| Crystal | Symmetry | Case | Theory | Remark | Result | lab value |
|---|---|---|---|---|---|---|
| hcp zirconium | - | -1% [11-20] uniaxial strain | PET-OMat-S (machine-learned potential) | - | softest optical mode frequency at q = 0 (negative if unstable) 57.24 cm⁻¹ | - |
| InMn₂AlSn₂ | P4mm, no. 99 | AFM, alternating (100) planes | PBE | - | net magnetic moment μ 0.0 μB per atom | - |
| Y₃GeN₃O₂ | Fmm2, no. 42 | +1.5% (001) biaxial strain | mBJ | - | computed E_gap 3.2 eV | - |
| Y₂GeSiO₇ | Cm, no. 8 | +1.5% strain along the [001] axis, no transverse cell relaxation | HSE06@PBE | - | computed E_gap 6.1 eV | - |
| Bi₄S₃Te₃ | Cm, no. 8 | +2.4% (100) biaxial strain | HSE06@PBE | - | computed E_gap 0.6 eV | unstrained Bi2Te1.5S1.5 (alloy, R-3m): band gap = 0.2 eV (ARPES at 10-80 K) |
| HfTa₃C₄ | Pm-3m, no. 221 | - | PBE | - | incompressibility 306 GPa | - |
| IrCuAl₃ | P3m1, no. 156 | - | PBEsol | - | product of resistivity and electron mean free path along the c direction 27.43 10⁻¹⁶ Ω m² | - |
| YSc6InN8 | C2/m | - | rSCAN | doubtful: it includes the strain energy of another functional's geometry | E_form -1.9 eV/atom | - |
| spinel cadmium indate | - | - | PBEsol | doubtful | mean clamped-ion dielectric constant 5.073; static refractive index n(0) averaged over directions 2.252 | - |
| Zn₄S₃Se | Pm, no. 6 | - | PBEsol | - | a 6.292 Å; b-axis length 3.831 Å; lattice parameter c 6.640 Å; density 4.531 g/cm^3; mean nearest-neighbour distance 2.332 Å; angle between the a and c axes of the conventional cell 90.02 ° | - |
| CaCuOS | Cmcm, no. 63 | - | PBE | - | DOS within ~0.2 eV of E_F 0.590 states/eV per atom | - |
| Cd₃ZnS₄ | P-43m, no. 215 | - | PBEsol | - | computed smallest direct gap 1.172 eV | - |
| SnGeSb4S8 | - | sheet | HSE06@PBE | doubtful: the step to a band edge, which was taken from another method's bands, may not hold here | E_vac − E_CBM 5.8 eV | - |
| Pt₂SSe₂Te | Pm, no. 6 | - | PBE+D3(BJ) | - | volume per atom 20 A^3/atom | - |
| Nb4Mo6Mn5 | P42/mnm | - | PBE | - | largest on-site spin moment 1.060 μ_B | - |
| MnVO₄ | P2₁/c, no. 14 | +2.4% (010) biaxial strain | PBE | - | a 5.489 Å; b-axis length 4.405 Å; lattice parameter c 5.527 Å; density 4.665 g/cm^3; mean nearest-neighbour distance 1.911 Å; minimum first-shell distance around O 1.891 Å | - |
| Heusler VFe₂Al | - | +1% (110) biaxial strain | WC | - | E_strain 3.470 meV atom⁻¹; average in-plane stress (σ_xx + σ_yy)/2 (tensile > 0) 4.262 GPa | - |
| WNbCN | R3m, no. 160 | - | LDA (VWN) | - | DOS within ~0.2 eV of E_F 0.367 states/eV per atom; mean magnitude of the group velocity on the Fermi surface 6.038 10⁵ m/s | - |
| Ta₂VMn | P2/m, no. 10 | -1% (001) biaxial strain | revPBE | - | DOS within ~0.2 eV of E_F 0.999 states/eV per atom; mean magnitude of the group velocity on the Fermi surface 3.673 10⁵ m/s | - |
| Ni | Fm-3m | - | PET-OMat-S (machine-learned potential) | - | G_VRH 93.12 GPa; Hill Young's modulus E_H 242.9 GPa; C11 283.6 GPa; C12 168.2 GPa; C44 128.4 GPa | shear modulus = 75 GPa (fcc), Young's modulus = 207 GPa, C11 = 261 GPa, C12 = 150 GPa (fcc, single crystal, 300 K), C44 = 118.5 GPa (298 K) |
| SnGeSi2O8 | Pm | +2.4% uniaxial strain along [001] | MACE-MPA-0 (machine-learned potential) | - | volume per atom 10 A^3/atom | - |
| GaAlN₂ | P3m1, no. 156 | under 20 GPa pressure | HSE06@PBE | - | computed smallest direct gap 5.115 eV | - |
| CaB6 | Pm-3m | - | MS2 | - | volume per atom 10 A^3/atom | volume = 10.17 Å³/atom (diffraction) |
| Pb2GaNbO6 | P4/mmm | +1% biaxial strain in the (100) plane | HSE06@PBE | - | computed E_gap 2.8 eV | - |